Calculated properties

Sr2Pd intermetallic (space group I4/mmm) by r2SCAN+SOC -> formation energy -0.39 eV/atom
Rb4H2O2BrCl (space group Pm) by PBEsol -> formation energy -1.57 eV/atom
ordered ZnSe0.2Te0.8 (space group I-4) by LDA -> formation energy -0.44 eV/atom
stannite Cu2HgGeTe4 (space group I-42m) by r²SCAN -> formation energy -0.15 eV/atom
CdAl4As4Te (space group R3m) by SCAN (remark: doubtful: it includes the strain energy of another functional's geometry) -> formation energy -0.51 eV/atom
CeSH (space group P6_3/mmc) by MACE-MPA-0 (machine-learned potential) -> formation energy -1.51 eV/atom
CuAgGaBO4 (space group I-4) by SevenNet-0 (machine-learned potential) -> formation energy -1.34 eV/atom
HfPt intermetallic (space group P4/nmm) by RPA@r2SCAN -> formation energy -0.91 eV/atom; vs experiment: HfPt (Cmcm): formation enthalpy = -226 kJ/mol (experimental value quoted from Gachon et al.)
Pd2Ga2Al intermetallic (space group P-3m1) by HSE06 (remark: doubtful: it includes the strain energy of another functional's geometry) -> formation energy -0.77 eV/atom
ReVS3Se (space group P3m1) by rVV10 -> formation energy -0.62 eV/atom
Y6P3TeSe2 (space group C2/m) by PBEsol -> formation energy -1.78 eV/atom
TiAuIn intermetallic (space group P6_3/mmc) by PBEsol -> formation energy -0.30 eV/atom